Simulation summary

Within r²SCAN+D4, C₄H₉NO₄S (Pc) is found to have an average volume per atom of 9.3 Å3/atom. In the lab, it shows a volume of 9.66 Å³/atom (133 K, diffraction).